Computed values

Be$_2$Cd$_2$SeTe$_3$ (R3m) by PET-MAD-S 1.6 (machine-learned potential) => ΔH$_f$ -0.54 eV atom⁻¹
MnSnO3 (R-3), on the lattice of MnGeO3 by HSE03 => magnetic moment 0.00 μ_B/atom
CaBi2Pb (P4/mmm) by BLYP => lowest optical phonon frequency at Γ (imaginary shown as negative) 37.84 1/cm
BaGaSnH (P3m1) by LDA => mean atomic volume 22.5 Å3/atom
γ-silicon nitride (Fd-3m) by CHGNet 0.3.0 (machine-learned potential) => mean atomic volume 8.4 Å3/atom; vs expt.: Si3N4 (P63/m): volume 10.39 Å³/atom (200 K, diffraction)
Sn$_2$PbZrO$_6$ (Fm-3m) by r2SCAN (remark: doubtful: it includes the strain energy of another functional's geometry) => ΔH$_f$ -1.65 eV atom⁻¹
Au$_2$BiSbSe$_4$ (Cc), using the Au$_2$BiSbS$_4$ cell parameters by PBE => mean nearest-neighbour (NN) spacing 2.530 angstrom, mean distance between the Se site and its first-shell neighbors 2.526 angstrom
Pb$_2$HfSnO$_6$ (P4/mmm), under an applied pressure of 5 GPa by PBE (remark: without LO-TO splitting) => highest optical phonon frequency at Γ 766 1/cm